First-principles data

With rigid-ion Morse (force field), we obtain for SnGeSi$_2$O$_8$ (space group Cmmm, orthorhombic) (P = 20 GPa) a volume of 9 Å³ per atom.

With LDA, we obtain for BiScAl$_2$O$_6$ (space group I$\bar{4}$2m, tetragonal) a volume of 10 Å³ per atom.

With GGA-PBE, we obtain for NaNO2 (space group Imm2) (+1% uniaxial strain along [010]) a volume of 14 Å³ per atom. As measured, unstrained NaNO2 (Imm2) has a volume of 13.00 Å³/atom (30 K, diffraction).

With rSCAN, we obtain for Na2HgO2 (space group I4/mmm) a volume of 15 Å³ per atom. As measured, it has a volume of 15.58 Å³/atom (diffraction).

Calculations on PtNiGeSi (space group P2$_1$/m, monoclinic) with PET-OMAD-S (machine-learned potential) yield a volume of 14 Å³ per atom.

With LDA, we obtain for GeSi$_6$ (space group R3m, rhombohedral) a volume of 20 Å³ per atom.

Calculations on Pb$_2$CdSe$_3$ (space group P$\bar{3}$m1, trigonal) with MACE-MPA-0 (machine-learned potential) yield a volume of 28 Å³ per atom.

With r2SCAN+D3(BJ), we obtain for AlB$_7$N$_8$ (space group P$\bar{6}$m2, hexagonal) a volume of 10 Å³ per atom.

With GGA-PBE, we obtain for vanadium pentoxide (space group I4/mmm, tetragonal) a volume of 16 Å³ per atom. Experimentally, V2O5 (Pmmn) has a volume of 12.80 Å³/atom (292 K, diffraction).

With GGA-PBE, we obtain for titanium monosilicide (space group Cmmm, orthorhombic) (+1.5% equibiaxial strain in (001)) a volume of 15 Å³ per atom.

With GGA-PBE, we obtain for GaAlAsBi (space group Pmm2, orthorhombic) a volume of 28 Å³ per atom.

Calculations on InAl$_2$BP$_4$ (space group R3m, rhombohedral) with r2SCAN+D3(BJ)-ATM yield a volume of 19 Å³ per atom.

With PET-MAD-S 1.6 (machine-learned potential), we obtain for SrLa2P2Cl2 (space group Cc) (+0.5% biaxial strain in the (001) plane) a volume of 27 Å³ per atom.

Calculations on Co3Sn3Si (space group Cm) (-1% biaxial strain in the (001) plane) with GGA-PBEsol yield a volume of 16 Å³ per atom.

Calculations on NaBaZrNbO$_6$ (space group F$\bar{4}$3m, cubic) with optB88-vdW yield a volume of 14 Å³ per atom.

Calculations on Mg$_2$SnSiO$_6$ (space group R3, rhombohedral) (+2.25% equibiaxial strain in (10$\bar{1}$0)) with MACE-MPA-0+D3(BJ) (machine-learned potential) yield a volume of 10 Å³ per atom.